Computed values

When a (102) slab of tetragonal GaRhSc2 (space group #123) is calculated with r²SCAN+rVV10, the electron work function is 3.89 eV.
When Mg16W7MoO40 (space group Fmm2) is calculated with r²SCANh, the calculated Eg^SOC is 3.38 eV, the mass per unit volume is 5.28 g/cm3 and the E_compound − E_competing phases is 78 meV per atom.
When Lu7HfNb8C16 (space group P-1) is calculated with r²SCAN, the mass per unit volume is 9.77 g/cm3, the E_compound − E_competing phases is -5 meV per atom, the cohesive energy of the solid is 7.27 eV atom⁻¹ and the D(EF) is 0.16 per eV per atom.
When trigonal V5Rb3O14 (space group #157) is calculated with r²SCAN, the net magnetic moment μ is 0.00 Bohr magnetons per atom.
When rhombohedral AlGaO2 (space group #166) is calculated with r²SCAN, the calculated electronic band gap is 0.00 eV.
When sulvanite-type TaCu3S4 is calculated with HSE, the net magnetic moment μ is 0.00 Bohr magnetons per atom.
We ran r²SCAN+U on a (110) slab of monoclinic FeAs3O9 (space group #9) (remark: may be polar) and found that its surface energy is 0.72 J/m^2.
We ran r²SCAN on a (11-20) slab of trigonal ScCuS2 (space group #156) and found that its surface energy is 0.73 J/m^2.
We ran r²SCAN+rVV10 on tetragonal TaGaSr2O6 (space group #87) and found that its mass per unit volume is 7.11 g/cm3, its E_compound − E_competing phases is -53 meV per atom and its cohesive energy of the solid is 6.32 eV atom⁻¹.
When cubic AlIn3As4 (space group #215) is calculated with evGW0, the calculated electronic band gap is 1.16 eV.
When a (11-20) slab of rhombohedral CrMo7 (space group #166) is calculated with r²SCAN, the surface energy is 2.93 J/m^2.
We ran HSE on NaMgN (space group P4/nmm) and found that its calculated direct band gap is 1.90 eV.
When rhombohedral VSc3O6 (space group #148) (ion: Cu, by: interstitial, directions: 1) is calculated with a learned potential (on structures that it relaxed and DFT didn't), the MLFF-predicted migration energy Em of Cu_i along the easiest route is 1.23 eV.
When β-Li3PO4 is calculated with r²SCAN, the ΔHf is -2.59 eV atom⁻¹. As measured, it has a formation enthalpy of -2096 kJ/mol (powder, 298.15 K, evaluated thermochemical data).
When ZrAuCd (space group P63/mmc) is calculated with r²SCAN, the modulus of elasticity in shear is 44 GPa and the E-modulus is 117 GPa.
When a neutral vacant O site (VO) in trigonal SnNiTeO6 (space group #163) (O-rich growth conditions) is calculated with r²SCAN+U, the formation energy is 3.29 eV.